Simulation summary

## Tl₂WOS₃ [Pnma, no. 62]
HSE06+D3 results
calculated band gap: 3.13 eV

## Zr₃Si₂S [Pmmn, no. 59]
DFT-r2SCAN results
calculated density: 5.65 g/cm3
cohesive energy of the solid: 6.10 eV/atom
density of states at the Fermi energy: 0.374 per eV per atom

## monoclinic perovskite BiScO₃
DFT-r2SCAN results
calculated minimum vertical gap between the valence and conduction bands: 3.38 eV

## NaAgMgSnO₄ (101) surface [P2₁/c, no. 14]
r2SCAN+rVV10 results
IP: 5.00 eV

## Pt₃Rh₆Se₁₆ [P2/m, no. 10], compare: mixture
RPBE results
GGA-RPBE atomic volume: 21.97 Å³/atom
formation energy computed using the RPBE functional: -0.297 eV/atom

## CaLaRu₂Ge₂ (001) surface [Pmma, no. 51]
DFT-r2SCAN results
vacuum work function: 2.19 eV

## SrFe2OS2 [Pmmn]
r2SCAN+rVV10 results
conduction-band effective mass: 5.59 m_e

## Al18AsN17 [Fmm2]
r2SCANh results
calculated band gap: 2.32 eV

## Ni₇Ge₃ (001) surface [C2/c, no. 15]
DFT-r2SCAN results
remark: on (001), O next to Ge and Ni, H to Ni
EFS(H₂O dissociation, adjacent fragments, r²SCAN): -0.42 eV

## BaBe₁₃ [P-3, no. 147]
DFT-r2SCAN results
bulk modulus: 76 GPa

## B₆O [Cmcm, no. 63]
DFT-r2SCAN results
shear modulus G: 222 GPa
modulus of elasticity in tension: 506 GPa
observed: B6O (R-3m): shear modulus = 206 GPa (polycrystal), Young's modulus = 459 GPa (ceramic, 298 K, with <1% B2O3, extrapolated to zero porosity)

## MgAl2Te4 [Pna21]
r2SCAN+rVV10 results
bulk modulus: 29 GPa

## NiGe [P213], (110) surface, no spin
DFT-r2SCAN results
vacuum work function: 4.60 eV

## HgAl₈B₁₄ [P-6m2, no. 187]
DFT-r2SCAN results
shear modulus G: 81 GPa
modulus of elasticity in tension: 207 GPa

## Ca₂InNb₃O₁₀ [P2₁/m, no. 11]
DFT-r2SCAN results
net magnetic moment μ: 0.00 μB/atom

## MgAl₂TiO₆ [R3, no. 146]
r2SCAN+U results
heat of formation: -3.29 eV/atom

## SrLa₂Y₄NiBi₅S₂ [R3m, no. 160]
r2SCAN+rVV10 results
net magnetic moment μ: 0.00 μB/atom

## orthorhombic Ni₂Si
DFT-r2SCAN results
net magnetic moment μ: 0.00 μB/atom

## SrAg7FeV7F48 [C2/m]
DFT-r2SCAN results
calculated density: 3.78 g/cm3
signed distance to the hull of all other phases (positive above): 29 meV per atom
cohesive energy of the solid: 4.18 eV/atom

## SrCdO₂ [R-3m, no. 166]
DFT-HSE06 results
calculated minimum vertical gap between the valence and conduction bands: 3.65 eV
calculated fundamental gap including spin–orbit effects: 3.17 eV
calculated density: 6.50 g/cm3
signed distance to the hull of all other phases (positive above): 23 meV per atom

## Tl₄Nb₂S₁₁ [C2, no. 5]
DFT-r2SCAN results
calculated density: 4.64 g/cm3
signed distance to the hull of all other phases (positive above): 27 meV per atom
cohesive energy of the solid: 3.80 eV/atom

## ZrGa₂ (110) surface [Cmmm, no. 65]
DFT-r2SCAN results
E_surf: 1.59 J m⁻²

## Ni₅O₂(OH)₄F₂ [P2/m, no. 10]
r2SCAN+U results
net magnetic moment μ: 0.12 μB/atom

## KBa₃CuTe₄ [R3m, no. 160]
r2SCANh results
heat of formation: -1.66 eV/atom

## In3GaO6 [R-3]
DFT-HSE06 results
calculated minimum vertical gap between the valence and conduction bands: 3.08 eV

## MgZnTeSe [R3m, no. 160]
DFT-HSE06 results
atomic volume: 27.8 Å³/atom

## SbSiAsO6 [P312]
r2SCAN+D4 results
atomic volume: 10.8 Å³/atom

## α-NiMoO₄ (110) surface [C2/m, no. 12]
r2SCAN+U+rVV10 results
remark: about 1.2 eV less on a face of like energy
semilocal ionisation potential IP = E_vac − EV: 7.97 eV
electron affinity (semilocal DFT): 4.86 eV

## BiNb5O15 [P-1]
DFT-r2SCAN results
calculated density: 5.07 g/cm3
signed distance to the hull of all other phases (positive above): 84 meV per atom
cohesive energy of the solid: 6.17 eV/atom

## PdPtCdSn [Cmcm], (101) surface
DFT-PBEsol results
E_surf: 1.07 J m⁻²

## In3Al3SiS8 [P-1]
r2SCAN+rVV10 results
heat of formation: -0.89 eV/atom

## Fe₅Te₄ [P4mm, no. 99]
DFT-r2SCAN results
largest site-resolved magnetic moment: 2.99 μ_B
volume magnetization μ0M: 0.00 T
abs((N_↑ − N_↓)/(N_↑ + N_↓)) at EF: 0.00 %
ferromagnetic stabilization energy relative to the lowest competing magnetic order: -76 meV per magnetic atom